Rb<sub>2</sub>CdZnF<sub>6</sub> (space group Fm-3m, No. 225) was studied in hybrid DFT (HSE06) (remark: doubtful), where its directionally averaged hole effective mass (harmonic mean) equals 1.033 m0. In3AlP2Sb2 (space group P3m1) (+1% biaxial strain in the (10-10) plane) was studied in PET-OMAD-S (machine-learned potential), where its cell volume per atom equals 28.6 Å3/atom. Within DFT (PBEsol), Fr3K2AgSbP (space group R3m) is found to have a cell volume per atom of 38.1 Å3/atom. monoclinic Nb<sub>12</sub>WO<sub>33</sub> (-0.5% biaxial strain in the (100) plane) was studied in hybrid DFT (HSE06), where its maximum distance from Nb to its first-shell neighbors equals 2.282 angstrom and its strain perpendicular to the (100) plane equals 0.545 %. Within DFT (r2SCAN), Cu2HgGeS4 (space group P1) is found to have a cell volume per atom of 20.3 Å3/atom. Experiment gives Cu2HgGeS4 (I-42m) a volume of 19.84 Å³/atom (diffraction). WRu (space group Pm-3m, No. 221) was studied in AM05+SOC, where its magnetization M equals 0.24 μB per atom. CsNbCl<sub>6</sub> (space group F-43m, No. 216) was studied in DFT-LDA (remark: doubtful), where its directionally averaged hole effective mass (harmonic mean) equals 1.387 m0. Within PET-OMat-S (machine-learned potential), MnFe5Ga6 (space group Immm) (remark: not the ground state) is found to have a cell volume per atom of 12.9 Å3/atom. In<sub>2</sub>Au<sub>4</sub>BiSb (space group Amm2, No. 38) (-0.8% uniaxial strain along [010]) was studied in PET-OMAD-S (machine-learned potential), where its cell volume per atom equals 21.6 Å3/atom. Fe<sub>3</sub>SnS<sub>2</sub> (space group P6<sub>3</sub>/mmc, No. 194) was studied in DFT-LDA, where its E<sub>f</sub> equals -0.04 eV per atom. Within hybrid DFT (HSE06), Ti<sub>2</sub>MoTe<sub>6</sub> (space group P-6m2, No. 187) is found to have a calculated bandgap of 0.23 eV. Within DFT (r2SCAN), TiPtNi<sub>2</sub>Ge<sub>2</sub> (space group P4mm, No. 99) is found to have a single-crystal elastic constant C33 of 289.4 GPa, a single-crystal elastic constant C44 of 24.40 GPa, a Hill-averaged Poisson ratio of 0.400, an aggregate compressional wave velocity V<sub>P</sub> of 4.748 km s⁻¹, a v<sub>t</sub> (polycrystal) of 1.942 km s⁻¹ and an elastic Debye temperature θ<sub>D</sub> of 272.7 K. ordered Sn<sub>0.375</sub>Ge<sub>0.625</sub>S (space group Cm, No. 8) (Cm order with 12% unlike pairs) was studied in MACE-MPA-0 (machine-learned potential), where its cell volume per atom equals 22.7 Å3/atom. Within vdW-DF3-opt1, ordered RhAl<sub>0.625</sub>Ga<sub>0.375</sub> (space group P1, No. 1) (P1 order with 50% unlike pairs) is found to have a calculated bandgap of 0.00 eV. Within TASK, HfSnO<sub>4</sub> (space group Pm, No. 6) (remark: doubtful: the cells may differ in a second way, such as a distortion that only some of them made, so their differences needn't come from the stated change) is found to have a directionally averaged hole effective mass (harmonic mean) of 1.426 m0. Within DFT (PBEsol), Zr<sub>3</sub>AlO (space group Cmcm, No. 63) (+1.5% biaxial strain in the (001) plane) is found to have an electronic DOS in a window of about ±0.2 eV centered on the Fermi energy of 0.564 states/eV per atom, an energy difference ΔE with respect to the unstrained lattice of 5.710 meV atom⁻¹ and an avg. in-plane stress (+ = tension) of 3.603 GPa. Sr<sub>4</sub>In<sub>2</sub>Au<sub>6</sub>Sn<sub>3</sub>Ge<sub>5</sub> (space group Fmm2, No. 42) was studied in DFT (r2SCAN), where its cell volume per atom equals 23.5 Å3/atom. Hf<sub>2</sub>B<sub>3</sub> (space group Cmcm, No. 63) was studied in MS-PBEl, where its electronic DOS in a window of about ±0.2 eV centered on the Fermi energy equals 0.305 states/eV per atom. Within hybrid DFT (HSE06), D019 Ni<sub>3</sub>In (+4.5% biaxial strain in the (0001) plane, other dimensions held) is found to have a magnetization M of 0.46 μB per atom. Co<sub>2</sub>Ru<sub>4</sub>Ni<sub>6</sub>Cu<sub>3</sub> (space group C2/m, No. 12) (-2.25% uniaxial strain along [010]) was studied in DFT (PBEsol), where its magnetization M equals 0.24 μB per atom. ZnSiN<sub>2</sub> (space group R3m, No. 160) was studied in DFT (r2SCAN), where its calculated lowest direct bandgap equals 1.139 eV. K<sub>2</sub>NiH<sub>4</sub> (space group I4/mmm, No. 139) (on the lattice of Rb2NiH4) was studied in DFT (PBEsol), where its single-crystal elastic constant C33 equals 25.72 GPa, its single-crystal elastic constant C44 equals 4.55 GPa, its Hill-averaged Poisson ratio equals 0.208, its aggregate compressional wave velocity V<sub>P</sub> equals 3.223 km s⁻¹, its v<sub>t</sub> (polycrystal) equals 1.957 km s⁻¹ and its elastic Debye temperature θ<sub>D</sub> equals 240.3 K. Ag<sub>3</sub>Pd<sub>3</sub>InSb (space group Imm2, No. 44) (-2.4% biaxial strain in the (010) plane) was studied in DFT (r2SCAN), where its a-axis length equals 4.675 angstrom, its b lattice parameter equals 4.911 angstrom, its cell length c equals 11.94 angstrom, its mass density equals 10.65 g/cm3, its mean nearest-neighbour distance equals 2.734 angstrom and its shortest Pd–X distance (X in the first shell) equals 2.712 angstrom. Within DFT (PBEsol), Ti<sub>2</sub>Sb<sub>2</sub>TeSe (space group Imm2, No. 44) is found to have a cell volume per atom of 21.4 Å3/atom. Within DFT-LDA, Co5NiGe4 (space group Pm) is found to have a magnetization M of 0.15 μB per atom. TaNb<sub>3</sub>Mo<sub>3</sub>Al (space group R3, No. 146) was studied in MACE-MPA-0 (machine-learned potential), where its cell volume per atom equals 17.0 Å3/atom. KBaTeF (space group P4/nmm, No. 129) was studied in PET-MAD-S 1.6+D3(BJ) (machine-learned potential), where its bulk modulus equals 30 GPa. Within DFT (r2SCAN), HfMnRhCo (space group F-43m, No. 216) is found to have an E<sub>f</sub> of -0.59 eV per atom. Within hybrid DFT (HSE06), Al<sub>2</sub>Te<sub>3</sub> (space group I4<sub>1</sub>md, No. 109) is found to have an absorption edge at α = 10 μm⁻¹ of 3.347 eV, a R(589 nm) of 23.17 %, a refractive index at 589 nm of 2.856, a 589 nm extinction coefficient of 0.000, a refractive index at 193 nm of 1.718 and a 193 nm extinction coefficient of 2.407. CaRuFeP<sub>2</sub> (space group I-4m2, No. 119) was studied in DFT (r2SCAN) (remark: without LO-TO splitting), where its highest Γ-point phonon frequency equals 422 cm-1. Within r²SCAN+D3(BJ), 1T-TiTe2 (space group P-3m1) is found to have an electronic DOS in a window of about ±0.2 eV centered on the Fermi energy of 0.423 states/eV per atom and an average band velocity magnitude at E<sub>F</sub> of 4.038 10⁵ m/s. Within DFT (PBEsol), Ni<sub>5</sub>GaP (space group P4/mmm, No. 123) (-2% biaxial strain in the (100) plane) is found to have a cell volume per atom of 10.9 Å3/atom.